Simulation summary

Crystal & Symmetry & Case & Method & Remark & Highest-frequency Γ mode without LO–TO splitting [cm-1] & expt. \\
\hline
TaSbO$_5$ & I4mm, tetragonal & - & PET-OMat-S (machine-learned potential) & without LO-TO splitting & 986 & - \\
Ga$_2$B$_3$N$_4$P & Imm2, orthorhombic & - & PET-OMat-S+D3(BJ) (machine-learned potential) & without LO-TO splitting & 972 & - \\
monoclinic Ga$_2$S$_3$ & Cc, monoclinic & - & r²SCAN & without LO-TO splitting & 405 & highest zone-centre phonon = 407 cm⁻¹ (powder, Raman scattering) \\
ordered Na$_{1.5}$Li$_{1.5}$P & P3m1, trigonal & - & PET-MAD-S 1.6 (machine-learned potential) & without LO-TO splitting & 361 & - \\
PbB2GeO6 & R-3 & - & MACE-MPA-0 (machine-learned potential) & without LO-TO splitting & 1163 & - \\
InAlPSb & R3m & - & PBE & without LO-TO splitting & 398 & - \\
sodium chloride (NaCl) & - & +2% uniaxial strain along [001], other dimensions held & revPBE & without LO-TO splitting & 132 & NaCl (Fm-3m): highest zone-centre phonon = 164 cm⁻¹ (film, far-infrared transmission) \\
gallium niobium carbide (GaNbC$_2$) & P6$_3$mc, hexagonal & -1.5% biaxial strain in the (11-20) plane & MACE-MPA-0 (machine-learned potential) & doubtful: it relaxed to a cell whose proportions differ from the given one's by over 8%; without LO-TO splitting & 581 & - \\
ordered Ge$_{0.75}$Si$_{0.25}$ & P6$_3$mc, hexagonal & - & r²SCAN & without LO-TO splitting & 402 & - \\
hafnium platinum selenide (HfPtSe$_4$) & P2/m, monoclinic & - & PBE+D3(BJ) & without LO-TO splitting & 224 & - \\
ordered HgS$_{0.5}$Te$_{0.5}$ & P3m1, trigonal & -0.5% biaxial strain in the (0001) plane & Stillinger-Weber (force field) & without LO-TO splitting & 331 & - \\
ordered Ga$_{0.5}$Al$_{0.5}$N & Pmc2$_1$, orthorhombic & - & LDA & without LO-TO splitting & 731 & - \\
ordered Hf$_{0.5}$Zr$_{0.5}$WS$_4$ & C2/m, monoclinic & - & PET-OMAD-S (machine-learned potential) & without LO-TO splitting & 359 & - \\
GeCSn$_6$ & Cm, monoclinic & - & PET-OMat-S (machine-learned potential) & without LO-TO splitting & 510 & - \\
damiaoite (PtIn$_2$) & - & - & PET-OMAD-S (machine-learned potential) & without LO-TO splitting & 137 & - \\
ordered Mg$_{0.5}$Cd$_{0.5}$Te & P-4m2, tetragonal & -2.4% uniaxial strain along [001], other dimensions held & PET-OMat-S (machine-learned potential) & without LO-TO splitting & 251 & - \\
actinium hydride (AcH$_2$) & Fm-3m, cubic & -2.25% uniaxial strain along [111], other dimensions held & PBEsol & without LO-TO splitting & 976 & - \\
VMnZnAl9 & P-6m2 & - & SevenNet-0 (machine-learned potential) & without LO-TO splitting & 356 & - \\
silver copper bromide (AgCuBr$_2$) & P-4m2, tetragonal & on the lattice of AgCuCl2 & PBE+D3(BJ) & without LO-TO splitting & 207 & - \\
YNbN$_2$S & P-6m2, hexagonal & - & PBEsol & without LO-TO splitting & 803 & - \\
Al$_3$PAs$_2$ & P3m1, trigonal & - & GFN1-xTB (tight binding) & without LO-TO splitting & 408 & - \\
intermetallic Hf$_2$MoMnAl$_2$ & Amm2, orthorhombic & - & PET-OMat-S (machine-learned potential) & without LO-TO splitting & 445 & - \\
trigonal Te & - & - & PBE+D3(BJ) & without LO-TO splitting & 127 & highest zone-centre phonon = 141 cm⁻¹ (Raman at room temperature) \\
ZrTiO4 & I-4m2 & - & PBE & without LO-TO splitting & 635 & ZrTiO4 (zirconium titanate, Zr/Ti disordered, Pbcn): highest zone-centre phonon = 790 cm⁻¹ (powder, Raman spectroscopy) \\